Compound	Space group	Case	experimental value	Functional	Remark	Result
Na3TlI4	Cmmm	-	-	PBEsol	-	hole mass (harmonic mean over directions) 1.184 m_e; shear modulus (Hill average) 7.97 GPa; Young's modulus (Hill average) 20.72 GPa; Poisson's ratio (Hill average) 0.299; longitudinal speed of sound in a polycrystal 2.460 km/s; transverse speed of sound in a polycrystal 1.316 km/s
SrZnInAl2	Imm2	on the lattice of SrZnInGa2	-	HISS	-	computed band gap 0.0 eV
Al2BP3	No. 44	(001) biaxial strain, ε_∥ = +2.25%, ε_⊥ = 0	-	SOGGA11	-	computed band gap 0.5 eV
Rb2ZnSe2	Ibam	-	-	PBEsol	-	static permittivity 8
Al2WO6	No. 162	-3.6% (0001) biaxial strain	-	r2SCAN	-	strain normal to the (0001) plane 2.807 %
TaNbCu3Al3	No. 99	+1.5% (001) biaxial strain	-	r2SCAN	without LO-TO splitting	top optical phonon 332 cm-1
TiWO5	No. 38	-	-	PBEsol	-	density of states within about 0.2 eV of the Fermi level 0.107 states/eV per atom
In3Ga2Al2P7	No. 119	in the unit cell of In3Ga2Al2As7	-	r2SCAN	-	lowest optical phonon at the zone centre (negative if imaginary) 50.04 cm⁻¹
MoHfTaC3	No. 44	-	-	PET-OMAD-S (machine-learned potential)	-	shear modulus (Hill average) 131.5 GPa; Young's modulus (Hill average) 341.9 GPa; Poisson's ratio (Hill average) 0.300; longitudinal speed of sound in a polycrystal 6.117 km/s; transverse speed of sound in a polycrystal 3.269 km/s; elastic Debye temperature 488.0 K
Pb3SnSe3Te	No. 160	-2% (0001) biaxial strain	-	PBEsol	without LO-TO splitting	top optical phonon 155 cm-1
GaGeSbSe4	No. 160	-	-	rVV10	-	volume 25 Å³/atom
NaCl-type MgSe	-	+1.8% [110]/[001] shear strain	unstrained MgSe (zinc blende, F-43m): band gap 4.05 eV (300 K)	r2SCAN	-	computed smallest direct gap 3.351 eV
In5AlN3P3	No. 156	+5.4% [0001]/[1-100] shear strain	-	HSE06	-	density of states within about 0.4 eV of the Fermi level 0.038 states/eV per atom; energy relative to the unstrained cell 6.021 meV/atom; shear stress 1.845 GPa
LaAlGe	I41md	-	-	optB86b-vdW	-	density of states within about 0.4 eV of the Fermi level 0.329 states/eV per atom
YCo2Ge2	No. 139	-	a = 3.97, c = 10.06 Å (ThCr2Si2-type tetragonal, 300 K, powder x-ray diffraction)	r2SCAN	-	lattice constant a 3.923 Å; lattice constant c 10.08 Å; density 7.533 g/cm³; mean distance to the nearest neighbour 2.463 Å; shortest distance from Ge to its first shell of neighbours 2.313 Å; longest distance from Ge to its first shell of neighbours 2.591 Å
tetragonal scheelite BiVO4	-	-	-	GW (G₀W₀@r²SCAN)	-	computed band gap 3.5 eV
TiCoNiZn	F222	-	-	PBEsol	doubtful: the average over energy may be far from the value at the Fermi level itself, and can even change the other way	density of states within about 0.4 eV of the Fermi level 0.549 states/eV per atom
rock-salt YAs	-	-	a = 5.786 Å (NaCl type), density 5.59 g/cm³ (cubic)	r2SCAN	-	lattice constant a 5.824 Å; density 5.508 g/cm³; mean distance to the nearest neighbour 2.912 Å; mean distance from Y to its 6 nearest neighbours 2.912 Å
LaMoN3	No. 26	uniaxial [010] strain of +1.6%, laterally clamped	-	r2SCAN	without LO-TO splitting	top optical phonon 923 cm-1
LaLu3N2Se2F2	Cm	+0.5% biaxial strain in the (010) plane	-	PET-MAD-S 1.6 (machine-learned potential)	-	volume 19 Å³/atom
ordered In0.5Al0.5P0.375As0.625	No. 8	-	-	PBE0	-	computed band gap 2.3 eV
Hf2B	No. 160	-	-	PBEsol	-	density of states within about 0.2 eV of the Fermi level 0.572 states/eV per atom
BeAg2I2Br2	Fmm2	-	-	HSE06	-	computed band gap 3.6 eV
Cs2CdZrO4	No. 82	-	-	optB86b-vdW	doubtful	hole mass (harmonic mean over directions) 2.953 m_e